1. NiCrO3 [P-1, no. 2]: r²SCAN+U V/N 9.6 Å³/atom
2. Lu3Pt4Si4 [Immm]: r2SCAN meta-GGA V/N 17.0 Å³/atom
3. NaLu5C2O4 [C2/m, no. 12]: r2SCAN meta-GGA V/N 13.5 Å³/atom
4. NbNiAs [Pnma]: GGA-PBE V/N 14.4 Å³/atom
5. AgNiCl4 [P2/m]: r²SCAN+U V/N 22.9 Å³/atom
6. vanadium(II) fluoride (VF2) [P-31m, no. 162]: r²SCAN+U V/N 12.2 Å³/atom [experiment: VF2 (P42/mnm): volume = 12.44 Å³/atom (diffraction)]
7. BaRh4P4 [P4/mmm, no. 123]: r²SCAN+rVV10 V/N 18.8 Å³/atom
8. sodium oxalate (Na2C2O4) [P21/c, no. 14]: r²SCAN+rVV10 V/N 11.4 Å³/atom [experiment: volume = 11.71 Å³/atom (140 K, diffraction)]
9. Eu2Si [Pnma, no. 62]: GGA-PBE V/N 28.9 Å³/atom [experiment: volume = 30.87 Å³/atom (diffraction)]
10. Nb2Rh6B [I4/mmm, no. 139]: r2SCAN meta-GGA V/N 13.8 Å³/atom
11. LaRhBi [Pnma]: GGA-PBE V/N 25.0 Å³/atom
12. Na2MnFeO4 [P2/m, no. 10]: r²SCAN+U V/N 10.7 Å³/atom